GW (G₀W₀@r2SCAN) run on C₄H₄TlI₃N₂ (P1̄) finished: theoretical band gap = 4.0 eV
DFT (PBEsol) run on V₃FeAl₂C₂ (P3m1), -1% biaxial strain parallel to (0001) finished: theoretical band gap = 0.0 eV
DFT (r2SCAN) run on CdAuP (P6₃/mmc), cell parameters taken from CaAuP finished: theoretical band gap = 0.0 eV
GLLB-SC run on CsSrCO₃F (P6̄m2), -2% biaxial strain parallel to (112̄0) finished: theoretical band gap = 8.9 eV
hybrid DFT (HSE06) run on Be₂HgZn₂Se₅ (R3m) finished: theoretical band gap = 1.5 eV
PBEsol+DMFT run on L12 VPd₃, +4.5% uniaxial deformation along [001] finished: theoretical band gap = 0.0 eV
r2SCAN+rVV10+SOC run on Ni₃Ga (I4/mmm), -0.75% uniaxial deformation along [110] finished: theoretical band gap = 0.0 eV; vs experimental value: unstrained Ni3Ga (Cu3Au type, Pm-3m): band gap = 0 eV (a metal, no gap)
DD-RSH-CAM run on TiP2O6F2 (P-3) finished: theoretical band gap = 7.3 eV
hybrid DFT (HSE06) run on ZnSe (R3m) finished: theoretical band gap = 2.4 eV; vs experimental value: ZnSe (F-43m): band gap = 2.82 eV
hybrid DFT (HSE06) run on InGaZnO₄ (R3m), +1.5% [112̄0]/[11̄00] shear strain finished: theoretical band gap = 3.0 eV; vs experimental value: unstrained InGaZnO4 (R-3m): band gap = 3.27 eV (powder, optical gap)
DFT (PBEsol) run on Fe₂Si (P6̄2m), at a pressure of 3 GPa finished: theoretical band gap = 0.0 eV
DFT (r2SCAN) run on Ga₃BP₂Sb₂ (Cm), +4.5% [100]/[010] shear strain finished: theoretical band gap = 0.0 eV